Calculated properties

sillenite-type bismuth silicon oxide by r2SCAN+rVV10 -> average volume per atom 15.5 Å^3/atom [expt.: volume = 15.63 Å³/atom (diffraction)]
orthorhombic lithium gallium selenide by PBE+D3 -> enthalpy of formation -0.90 eV atom⁻¹
MgAl2O4 spinel in Fd-3m by r²SCAN -> static dielectric constant 7.9 [expt.: static permittivity = 8 (spinel, single crystal, at 1 MHz)]
zinc-blende silicon carbide by HSE06+D3 -> lattice parameter a 4.317 Å [expt.: a = 4.36 Å (3C, 300 K)]
γ-copper(I) bromide by rev-vdW-DF2 -> enthalpy of formation -0.24 eV atom⁻¹ [expt.: formation enthalpy = -105 kJ/mol (single crystal, 298.15 K)]
monoclinic Ga$_{4}$S$_{7}$Sn in #7 by SCAN -> lattice parameter a 7.294 Å, b 6.402 Å, c-axis lattice parameter 12.483 Å, crystallographic angle β 106.45 ° [expt.: a = 7.269, b = 6.361, c = 12.408 Å (293 K, X-ray diffraction, on the paper's own axes)]
AlN in F-43m by B3LYP -> average volume per atom 10.5 Å^3/atom [expt.: AlN (P63mc): volume = 10.43 Å³/atom (diffraction)]
sphalerite zinc selenide, with r2SCAN cell and atomic positions by r2SCANh -> computed E$_{g}$ 2.47 eV [expt.: band gap = 2.8 eV (bulk)]